DFT results

Br2CsIPb (space group #123), uniaxially strained by -0.8% along [110] / DFT (PBEsol) / volume 43 Å^3/atom
BiLi3 (space group #194) / DFT-LDA / volume 20 Å^3/atom
Cu3SbSe4 (space group #121) / DFT (PBEsol) / volume 22 Å^3/atom; vs experiment: volume 22.59 Å³/atom (diffraction)
OZn, uniaxially strained by +1.2% along [0001] / r2SCAN meta-GGA / volume 12 Å^3/atom; vs experiment: unstrained OZn (P63mc): volume 11.90 Å³/atom (293 K, diffraction)
BrPSn (space group #156), external pressure of 0.5 GPa / r2SCAN+rVV10 / volume 26 Å^3/atom
Cu3MgO4 (space group #38) / rev-vdW-DF2 / volume 12 Å^3/atom
AuCu9In2 (space group #65), external pressure of 6 GPa / r2SCAN meta-GGA / volume 13 Å^3/atom
CoNiSi4 (space group #166) / DFT-LDA / volume 12 Å^3/atom
CdCoCl4 (space group C2/m), +2.4% biaxial strain in the (100) plane / rev-vdW-DF2 / volume 23 Å^3/atom
In4N3P (space group Pmm2) / r2SCAN meta-GGA / volume 18 Å^3/atom
Cl6Cs2GePb (space group #123) / PET-OMat-S (machine-learned potential) / volume 34 Å^3/atom
MoTi (space group #65) / DFT-LDA / volume 15 Å^3/atom
defect chalcopyrite Al2HgTe4 / MACE-MPA-0 (machine-learned potential) / volume 34 Å^3/atom
wurtzite AsIn, biaxially strained by +2% in the (0001) plane / DFT (PBE) / volume 31 Å^3/atom; vs experiment: unstrained AsIn (F-43m): volume 27.79 Å³/atom (diffraction)
GaIn2P3 (space group #119) / PET-MAD-S 1.6 (machine-learned potential) / volume 24 Å^3/atom
ScAl3O6 (space group Cm), +3.6% biaxial strain in the (100) plane / rigid-ion Morse (force field) / volume 10 Å^3/atom